DFT results

formula; symmetry; case; functional; calculated bandgap [eV]; experiment
zincblende aluminum arsenide; F-43m; -; PBE0@PBE; 2.7; band gap 2.16 eV (approximate)
intermetallic Sr2Ni2In3Sn3; C2; -; r²SCAN; 0.0; -
Al3As2Sb; I-4m2; +2.25% biaxial strain in the (110) plane, other dimensions held; HSE; 1.6; -
ZnGa2SeS3; Cm; -; HISS+SOC; 3.2; -
Y2SbTe; P4/mmm; -; HSE; 0.0; -
HgZn4S4Te; R3m; -; HSE; 0.8; -
La2Y2PSbBi2; P2/m; -; HSE; 0.0; -
cadmium zinc selenide Cd2ZnSe3; Cm; -; HSE; 1.6; Cd2ZnSe3 (alloy, P63mc): band gap 1.99 eV (295 K, photoluminescence)
intermetallic Sc3PtGa5; P-62m; -; HISS+SOC; 0.0; -
gallium tin selenide GaSnSe3; P-31m; biaxial ε_∥ = -0.75%, (0001) plane; r2SCAN+D3(BJ); 0.3; -
lanthanum rhodium hydride LaRhH6; R-3m; -; revM06; 4.4; -
intermetallic TaIr5; P2/m; -; GGA-PBEsol; 0.0; -
intermetallic Ti3Co6NiPt2; C2/m; -; GGA-PBEsol; 0.0; -
wolframite InTaO4; P2/c; +0.5% uniaxial strain along [010]; HISS; 6.2; -
intermetallic Mo7Ag; P4/mmm; -; HSE; 0.0; -
SnPtS3Se; Cm; +1% axial strain in the [001] direction; r2SCAN+rVV10; 0.7; -
SrZn3Ag2; P6/mmm; on the lattice of SrAu3Ag2; HSE; 0.0; -
cesium rubidium lithium phosphide Cs3RbLi2P2; Pm; -; HSE; 1.6; -
LaMnSbO6; P312; biaxial ε_∥ = -3%, (10-10) plane; PBEsol+DMFT; 2.6; -
lanthanum rhodium silicide LaRhSi3; Fmm2; -; DFT-LDA; 0.0; LaRhSi3 (tI10 (BaNiSn3 type), I4mm): band gap 0 eV (a metal, no gap)
manganese carbide Mn2C; I4/mcm; in the Mn2B lattice; PBEsol+DMFT; 0.0; -
intermetallic LiScAuTl; F-43m; -; r2SCANh; 0.6; -
intermetallic ScIr2In; Fm-3m; -; HSE; 0.0; -
intermetallic HfAuAl; P63/mmc; in the NbAuAl lattice; HSE; 0.0; -